{"compound": "monoclinic PdAu4Cu3Sn4", "space_group": "C2/m", "method": "LDA", "θD from the mean sound velocity [K]": 218.4}
{"compound": "chalcopyrite CuGaSe2", "space_group": "I-42d", "measured": "highest zone-centre phonon = 273 cm⁻¹ (chalcopyrite, single crystal, E mode, Raman)", "method": "PET-OMAD-S+D3(BJ) (machine-learned potential)", "remark": "without LO-TO splitting", "maximum zone-center phonon frequency (no LO-TO splitting) [cm-1]": 254}
{"compound": "cubic PbTiO3", "space_group": "Pm-3m", "measured": "PbTiO3 (P4mm): electronic permittivity = 6.25", "method": "PBE", "minimum optical phonon frequency ω_min at the Γ point (imaginary modes negative) [cm-1]": -181.3, "mean clamped-ion dielectric constant": 8.534}
{"compound": "La2Ag4SnGa", "space_group": "R-3m", "method": "LDA", "atomic volume [Å3/atom]": 21.1}
{"compound": "baddeleyite-type TiO2", "system": "-1.5% biaxial strain in the (010) plane", "measured": "unstrained TiO2 (anatase, I41/amd): smallest direct gap = 3.98 eV (experiment quoted from earlier work)", "method": "PBE", "theoretical Eg (direct) [eV]": 2.275}
{"compound": "InP", "measured": "shear modulus = 33 GPa, Young's modulus = 86 GPa, C11 = 101.1 GPa (298 K), C12 = 57.6 GPa (cubic ZnS structure), C44 = 46 GPa", "method": "TPSS", "shear modulus (VRH average) [GPa]": 30.75, "Hill-averaged Young's modulus [GPa]": 78.81, "C11 [GPa]": 86.58, "C12 [GPa]": 46.80, "C44 [GPa]": 41.19}
{"compound": "tetragonal K2TaNbO6", "space_group": "P4/mmm", "method": "HSE06@PBE", "theoretical Eg (direct) [eV]": 3.770}
{"compound": "BiScSTe2", "system": "free-standing 2D crystal, +1% biaxial strain in its plane", "method": "PBEsol", "theoretical band gap [eV]": 0.83}
{"compound": "orthorhombic Ag2Se", "space_group": "Cmce", "measured": "Ag2Se (P212121): formation enthalpy = -43 kJ/mol (298 K, thermochemical tables)", "method": "rev-vdW-DF2", "remark": "doubtful: it includes the strain energy of another functional's geometry", "E_f [eV per atom]": -0.01}
{"compound": "Ge3C", "space_group": "P-3m1", "method": "r2SCAN+rVV10", "atomic volume [Å3/atom]": 17.5}
{"compound": "hexagonal Rh3Co2B2C2", "space_group": "P6_3/mmc", "method": "PBE", "magnetic moment per atom [μ_B/atom]": 0.00}
{"compound": "monoclinic AlGa3N4", "space_group": "Cm", "system": "+4.5% shear strain between [001] and [010]", "method": "GFN1-xTB (tight binding)", "strain energy Es [meV/atom]": 4.387, "stress in shear [GPa]": 2.435}
{"compound": "TaNbRu5Co", "space_group": "Immm", "system": "+3% uniaxial strain along [100]", "method": "PBE", "a [Å]": 5.624, "lattice parameter b [Å]": 5.470, "lattice constant c [Å]": 7.572, "theoretical density [g cm⁻³]": 11.95, "⟨dNN⟩ [Å]": 2.726, "smallest first-neighbour distance of tantalum [Å]": 2.726}
{"compound": "tetragonal RuGa3", "space_group": "P4_2/mnm", "measured": "volume = 17.56 Å³/atom (diffraction)", "method": "PBEsol", "atomic volume [Å3/atom]": 17.3}
{"compound": "MnFe2Ni9", "space_group": "P4/mmm", "system": "+1.5% biaxial strain in the (110) plane", "method": "PBEsol", "D(E) averaged from about 0.4 eV below to about 0.4 eV above EF [states/eV per atom]": 0.814, "spin polarization near the Fermi level [%]": -37.31, "largest atomic spin magnetic moment [μB]": 3.151, "strain energy Es [meV/atom]": 5.975, "direction-averaged in-plane stress σip (positive for tension) [GPa]": 6.265}
{"compound": "tetragonal SnGeSi14", "space_group": "P-42m", "method": "LDA", "remark": "doubtful: the gap is so narrow that the bands may be inverted", "effective mass of electrons [m₀]": 0.26}
{"compound": "monoclinic Co3Ni2Si10", "space_group": "C2/m", "method": "PBE", "a [Å]": 12.62, "lattice parameter b [Å]": 3.799, "lattice constant c [Å]": 9.304, "theoretical density [g cm⁻³]": 4.919, "⟨dNN⟩ [Å]": 2.312, "angle β between the conventional lattice vectors a and c [°]": 119.5}
{"compound": "wurtzite InSb", "measured": "InSb (F-43m): shear modulus = 22.1 GPa (isotropic average of measured elastic constants); InSb (zincblende, F-43m): Young's modulus = 61.9 GPa (isotropic polycrystal average)", "method": "PBE", "remark": "doubtful", "shear modulus (VRH average) [GPa]": 18.40, "Hill-averaged Young's modulus [GPa]": 47.51, "C11 [GPa]": 63.81, "C12 [GPa]": 29.78, "C13 [GPa]": 18.91, "C33 [GPa]": 77.82}
{"compound": "B1 GaAs", "measured": "GaAs (phase not stated): band gap = 1.4 eV (cesiated surface)", "method": "HSE06", "theoretical band gap [eV]": 0.00}
{"compound": "Cs2Sr2Cl3Br3", "space_group": "P-4m2", "method": "PBEsol+D3", "remark": "doubtful: it includes the strain energy of another functional's geometry", "E_f [eV per atom]": -2.55}
{"compound": "PdTaNbS6", "system": "free-standing 2D crystal, +6% uniaxial strain along a shortest lattice vector", "method": "PBE", "D(E) averaged from about 0.2 eV below to about 0.2 eV above EF [states/eV per atom]": 0.086, "strain energy Es [meV/atom]": 34.30, "in-plane uniaxial stress (+ tensile, − compressive) [N/m]": 5.399}
{"compound": "Re2Co4TlGa", "space_group": "R-3m", "method": "PET-OMat-S (machine-learned potential)", "remark": "not the ground state", "C44 [GPa]": 48.10}
{"compound": "hexagonal SiSn", "space_group": "P6_3mc", "method": "LDA", "atomic volume [Å3/atom]": 26.7}
{"compound": "monoclinic In3Ga3P4Sb2", "space_group": "Cm", "method": "vdW-DF", "theoretical band gap [eV]": 0.00}